1. Li2Si3O7 [Pbcm], under uniaxial strain of +0.8% in the [100] direction: r2SCAN meta-GGA cell volume per atom 12.0 Å3/atom; vs experiment: unstrained Li2Si3O7 (Pbcm): volume = 11.95 Å³/atom (298 K, diffraction)
2. C5H5BrNO4Re [P-1], under 3 GPa pressure: vdW-DF3-opt1 cell volume per atom 10.5 Å3/atom; vs experiment: C5H5BrNO4Re (P-1) at ambient pressure: volume = 12.58 Å³/atom (293 K, diffraction)
3. Cs2Ca2H2Cl3F [C2/m]: r2SCAN meta-GGA cell volume per atom 25.7 Å3/atom
4. W2MoSe6 (tungsten molybdenum selenide) [P-6m2], (0001) plane strained biaxially by -1.5%: rev-vdW-DF2 cell volume per atom 20.7 Å3/atom
5. C14H22CuN4 [P-1]: r2SCAN+D3(BJ)-ATM cell volume per atom 8.2 Å3/atom; vs experiment: volume = 8.91 Å³/atom (173 K, diffraction)
6. Pt5ZnP (platinum zinc phosphide) [P4/mmm], under 10 GPa pressure: DFT (PBEsol) cell volume per atom 14.2 Å3/atom
7. MnGa2SbO8 [Cmmm]: PET-OMat-S (machine-learned potential) cell volume per atom 10.8 Å3/atom
8. Ta3Mo5 intermetallic [P4/mmm]: LDA+SOC cell volume per atom 15.7 Å3/atom
9. Ir4Cd3Si (iridium cadmium silicide) [I4/mmm]: PET-MAD-S 1.6 (machine-learned potential) cell volume per atom 15.6 Å3/atom
10. Ta5VIrSb (tantalum vanadium iridium antimonide) [Pmm2]: r2SCAN+rVV10 cell volume per atom 17.0 Å3/atom
11. SiO2 [Cc], (001) plane strained biaxially by +1.5%: Tersoff (force field) cell volume per atom 16.1 Å3/atom; vs experiment: unstrained SiO2 (Cc): volume = 14.74 Å³/atom (diffraction)
12. Li8Zn intermetallic [I4/mmm]: DFT (PBEsol) cell volume per atom 18.0 Å3/atom
13. Mg4Co2NiZn intermetallic [R-3m]: DFT (PBEsol) cell volume per atom 14.1 Å3/atom
14. HfZrW2Si2 (hafnium zirconium tungsten silicide) [Amm2]: r2SCAN meta-GGA cell volume per atom 16.8 Å3/atom
15. In3Ga3N5As [P3m1]: DFT (PBEsol) cell volume per atom 15.1 Å3/atom
16. CrCoPt2 intermetallic [P4/mmm], (001) plane strained biaxially by +4.5%: MACE-MPA-0 (machine-learned potential) cell volume per atom 14.5 Å3/atom; vs experiment: unstrained CrCoPt2 (P4/mmm): volume = 13.66 Å³/atom (diffraction)
17. Cr2Nb2C3 (chromium niobium carbide) [C2/m]: r2SCAN meta-GGA cell volume per atom 11.0 Å3/atom
18. Sr2MgCl6 [C2/m]: PET-OMat-S (machine-learned potential) cell volume per atom 26.8 Å3/atom
19. Zr2GeC MAX phase, (0001) plane strained biaxially by +1.5%: PET-OMAD-S (machine-learned potential) cell volume per atom 16.5 Å3/atom
20. Nb2VSi2 [P4/mbm]: SCAN cell volume per atom 15.0 Å3/atom
21. Pt2Ni3Pb4 intermetallic [P3m1]: HSE06 hybrid DFT cell volume per atom 18.8 Å3/atom
22. WOBr4 [I4], (001) plane strained biaxially by -1.5%: DFT-LDA (remark: doubtful) cell volume per atom 22.9 Å3/atom
23. Sc3Se2S2 [C2/m], under uniaxial strain of -2% in the [010] direction: r2SCAN meta-GGA cell volume per atom 22.1 Å3/atom
24. PtZn intermetallic [Pmmn]: r2SCAN meta-GGA cell volume per atom 14.6 Å3/atom; vs experiment: PtZn (P4/mmm): volume = 14.40 Å³/atom (diffraction)